First-principles data

PBE run on Pt (space group Fm-3m), at 3 GPa finished: atomic volume = 15.4 Å³ per atom [measured: Pt (Fm-3m) at ambient pressure: volume = 15.09 Å³/atom (diffraction)]